Computed values

We ran GGA-PBEsol on trigonal Pd₃Cu₂Zn (space group P3̄m1) and found that its V/N is 13 Å^3/atom. When Sr3Pb5TeBr14 (space group Imm2) is calculated with HSE06+D3, the V/N is 30 Å^3/atom. We ran r²SCAN+rVV10 on orthorhombic aluminum oxide bromide (space group Iba2) and found that its V/N is 20 Å^3/atom. We ran GGA-PBEsol on tetragonal CaSn (space group P4/mmm) and found that its V/N is 27 Å^3/atom. We ran r²SCAN+rVV10 on rhombohedral Pb₂Si₂PoO₈ (space group R3̄m) and found that its V/N is 13 Å^3/atom. We ran GGA-PBEsol on NaMo6S8 (space group R-3) and found that its V/N is 18 Å^3/atom. We ran r²SCAN on tetragonal SrGeN (space group P4/nmm) and found that its V/N is 19 Å^3/atom. When CsHfF5 (space group Cm) is calculated with r²SCAN, the V/N is 17 Å^3/atom. Experimentally, CoSbS (Pmn21) has a volume of 17.15 Å³/atom (diffraction). When costibite cobalt sulfoantimonide (space group Pmn2₁) is calculated with GGA-PBE, the V/N is 17 Å^3/atom. We ran r²SCAN on hexagonal YRh₆Si₃P (space group P6̄m2) and found that its V/N is 14 Å^3/atom. When rhombohedral ZrV₂H₃ (space group R3̄) is calculated with r²SCAN, the V/N is 9 Å^3/atom. When SbSCl (space group Pnma) is calculated with r²SCAN+rVV10, the V/N is 25 Å^3/atom.